Crystal	Symmetry	Functional	Bulk modulus K [GPa]	expt.
KCu2Se2	I4/mmm	DFT-r2SCAN	38	-
LiSn4Se8	F-43m	r²SCAN+rVV10	43	-
AgCd<sub>2</sub>AlS<sub>4</sub>	I-42m, tetragonal	r²SCAN+rVV10	67	-
PbTaS<sub>2</sub>	P6<sub>3</sub>/mmc, hexagonal	DFT-r2SCAN	78	-
DyTaN<sub>2</sub>	Pnma, orthorhombic	DFT-r2SCAN	236	-
Sc<sub>4</sub>CSb<sub>2</sub>	I4/mmm, tetragonal	DFT-r2SCAN	84	-
Na5Gd4Si4O16F	I-4	DFT-r2SCAN	111	-
Pd<sub>2</sub>As	Cmc2<sub>1</sub>, orthorhombic	DFT-r2SCAN	125	-
TiGeO<sub>3</sub>	R-3, rhombohedral	r²SCAN+U+rVV10	49	-
Zr<sub>5</sub>S<sub>7</sub>	P-1, triclinic	DFT-r2SCAN	87	-
Cu<sub>3</sub>HfTe<sub>4</sub>	P-43m, cubic	r²SCAN+rVV10	37	-
ilmenite CdTiO3	R-3	DFT-r2SCAN	171	CdTiO3 (phase not stated): bulk modulus = 214 GPa
WRh2Zn	P4/mmm	DFT-r2SCAN	241	-
BaZnGeSe<sub>4</sub>	Ama2, orthorhombic	DFT-r2SCAN	33	-
Bi<sub>2</sub>SnTe<sub>4</sub>	R-3m, rhombohedral	r²SCAN+rVV10	32	bulk modulus = 35 GPa (synchrotron powder XRD in a diamond anvil cell)
La<sub>4</sub>Bi<sub>2</sub>Te	I4/mmm, tetragonal	DFT-PBEsol	55	-